1. InBN2 (space group P-4m2): PBE+D3(BJ) volume 10.0 Å³/atom
2. SnSi3CGe3 (space group Cm), -2.25% biaxial strain in the (001) plane: MACE-MPA-0 (machine-learned potential) volume 19.3 Å³/atom
3. NbPb2ScO6 (space group Pmm2), +0.8% uniaxial strain along [010]: r²SCAN volume 14.0 Å³/atom
4. AgMnGe (space group I4/mmm): PET-OMat-S (machine-learned potential) volume 16.8 Å³/atom
5. marcasite-type NiSb2, +0.8% biaxial strain in the (010) plane: PET-MAD-S 1.6 (machine-learned potential) volume 21.4 Å³/atom; vs measured: unstrained NiSb2 (Pnnm): volume 19.00 Å³/atom (diffraction)
6. YAlO3 (space group R-3c): RPBE volume 10.6 Å³/atom; vs measured: YAlO3 (P63/mmc): volume 12.34 Å³/atom (diffraction)
7. Ti3Nb5N8 (space group P2/m), -2% uniaxial strain along [010]: GGA-PBEsol volume 10.0 Å³/atom
8. ordered Cd0.75Zn0.25S (space group P3m1): GGA-PBEsol volume 23.2 Å³/atom
9. TlInPt (space group F-43m): DFT-LDA volume 22.1 Å³/atom
10. PbSO3 (space group P21/m): GGA-PBEsol volume 14.4 Å³/atom; vs measured: volume 14.77 Å³/atom (diffraction)
11. Ga2InNi6Mn3 (space group P-3m1), -2.4% biaxial strain in the (0001) plane: GGA-PBE volume 12.5 Å³/atom
12. α-Sn (space group Fd-3m): DFT-LDA volume 33.0 Å³/atom; vs measured: volume 34.19 Å³/atom (diffraction)
13. ordered InTe0.5S0.5 (space group Fmmm): PET-MAD-S 1.6 (machine-learned potential) volume 30.0 Å³/atom
14. In2TeSe (space group P-6m2), +4.5% biaxial strain in the (0001) plane: rev-vdW-DF2 volume 35.0 Å³/atom
15. CdZnSe2 (space group P-4m2): PET-MAD-S 1.6 (machine-learned potential) volume 25.6 Å³/atom
16. Li (space group Fm-3m): GGA-PBEsol volume 20.2 Å³/atom; vs measured: volume 21.35 Å³/atom (diffraction)
17. Al2Pt3Ti (space group P-3m1): GGA-PBEsol volume 14.8 Å³/atom
18. SnC7 (space group P-43m): GGA-PBEsol volume 8.0 Å³/atom
19. PbGeSTe (space group Pmm2): PET-OMAD-S (machine-learned potential) volume 26.7 Å³/atom
20. AlGaNAs (space group R3m), +1.5% biaxial strain in the (0001) plane: PET-OMAD-S (machine-learned potential) volume 16.8 Å³/atom
21. FeLa2SiO6 (space group P4/mmm): GGA-PBEsol volume 10.9 Å³/atom
22. TiHfCN (space group P4/mmm), +2.25% biaxial strain in the (001) plane: r²SCAN volume 11.3 Å³/atom
23. Y2InN3 (space group C2/c): GGA-PBE volume 14.2 Å³/atom
24. FeMgO3 (space group R-3): GGA-PBE volume 9.7 Å³/atom
25. Pt5S7Se3 (space group P3m1), +1.6% uniaxial strain along [1-100]: rev-vdW-DF2 volume 18.9 Å³/atom
26. VRuO4 (space group Cmmm), +2.4% uniaxial strain along [001]: CHGNet 0.3.0 (machine-learned potential) (remark: doubtful: it relaxed to a cell whose proportions differ from the given one's by over 8%) volume 10.7 Å³/atom
27. ordered Hf0.5Ti0.5Ge (space group Pmma): GGA-PBE (remark: doubtful) volume 17.9 Å³/atom
28. Zn5Ca (space group P6/mmm): MACE-MPA-0 (machine-learned potential) volume 17.7 Å³/atom
29. ordered Hg0.5Zn0.5S (space group P3m1): GGA-PBEsol volume 22.2 Å³/atom
30. zinc-blende InN: GGA-PBEsol volume 15.4 Å³/atom; vs measured: InN (P63mc): volume 15.39 Å³/atom (diffraction)
31. GaN (space group P6_3/mmc): GFN1-xTB (tight binding) volume 12.8 Å³/atom; vs measured: GaN (P63mc): volume 11.52 Å³/atom (diffraction)
32. ZnGaInO4 (space group R3m), +2% uniaxial strain along [11-20]: MACE-MPA-0 (machine-learned potential) volume 12.3 Å³/atom